Simulation summary

- boron oxide [Cc, No. 9]: HSE calculated Eg 7.7 eV; vs measured: B2O3 (amorphous): optical gap = 7.2 eV (UV absorption edge)
- TiTaC2 [R-3m]: r²SCAN+rVV10 density 9.91 g cm⁻³, E_hull (compound itself excluded from the hull) 10 meV per atom, cohesive energy (E_coh) 8.10 eV/atom, N(EF) 0.28 per eV per atom
- GeSb2O6 [P312, No. 149]: HSE calculated Eg 2.8 eV
- PbPS3 [P2_1/c, No. 14]: GGA-PBE heat of formation -0.4 eV/atom
- Cr(AsF6)F2 [C2/c, No. 15]: r²SCAN+U+rVV10 (remark: the magnetic order is undecided) maximum atomic magnetic moment μ_max 2.41 Bohr magnetons, saturation magnetization 0.22 T, magnetic energy difference ΔE = E_other − EFM (lowest-energy other order) 0.0 meV per magnetic atom
- Ti7Rh9 [Pm-3m, No. 221]: GGA-PBE heat of formation -0.7 eV/atom
- AlSi4C4N [P3m1, No. 156]: HSEsol calculated Eg^dir 3.78 eV, density 3.28 g cm⁻³, E_hull (compound itself excluded from the hull) 25 meV per atom
- Th3PaAl4 [Pm]: r²SCAN (remark: the magnetic order is undecided) magnetic moment per atom 0.0 Bohr magnetons per atom
- t-lanthanum vanadate: GW (G0W0@r²SCAN) calculated Eg 5.2 eV; vs measured: LaVO4 (monoclinic monazite, P21/c): band gap = 3.5 eV (powder)
- HgIn2SeS3 [P1, No. 1]: r²SCAN+rVV10 mean atomic volume 26 Å3/atom
- Ca(OH)2·5H2O [P1, No. 1]: r²SCAN+D3 mean atomic volume 7 Å3/atom
- corrugated-layer lithium iron(III) oxide: r²SCAN+U heat of formation -1.9 eV/atom; vs measured: LiFeO2 (cubic, Fm-3m): formation enthalpy = -769 kJ/mol (298 K)
- Rb2MgF6 [P2/m, No. 10]: PBE0 calculated Eg^dir 5.06 eV, density 3.07 g cm⁻³
- Cu3Au-type TiPt3, double counting: fixed, kelvin: 600: PBEsol+DMFT at 600 K with a fixed double counting, paramagnetic DMFT-calculated electronic gap of the paramagnet 0.0 eV, mass renormalisation factor within DMFT 1.1, Sommerfeld parameter γ per f.u. in dynamical mean-field theory (DMFT) 3.0 mJ/(mol K²), largest long-lived local moment along one axis in paramagnetic DMFT 0.1 Bohr magnetons, largest single-axis instantaneous local moment from dynamical mean-field theory 1.56 Bohr magnetons
- KCoPdF6 [P1, No. 1]: r²SCAN+U mean atomic volume 14 Å3/atom
- ScCoNiH6 [P-6m2, No. 187]: r²SCAN magnetic moment per atom 0.0 Bohr magnetons per atom
- HfOs3 [Pm-3m]: r²SCAN mean atomic volume 15 Å3/atom
- CsP2O4N [Pmn2_1, No. 31]: HSE calculated Eg^dir 6.50 eV
- potassium bisulfate [P1, No. 1]: r²SCAN+rVV10 mean atomic volume 13 Å3/atom; vs measured: KHSO4 (Pbca): volume = 13.96 Å³/atom (294 K, diffraction)
- Sr2Br3 [C2/m, No. 12]: HSEsol calculated Eg^dir 0.86 eV, density 3.55 g cm⁻³, E_hull (compound itself excluded from the hull) 94 meV per atom
- Mg2Al2SbN5 [P1, No. 1]: r²SCAN+rVV10 mean atomic volume 12 Å3/atom
- V3Pt [Pm-3m, No. 221]: GGA-PBE magnetic moment per atom 0.0 Bohr magnetons per atom
- NiPtS2 [P42/m]: r²SCAN heat of formation -0.5 eV/atom
- KLiSO4 [P63]: GGA-PBE heat of formation -1.9 eV/atom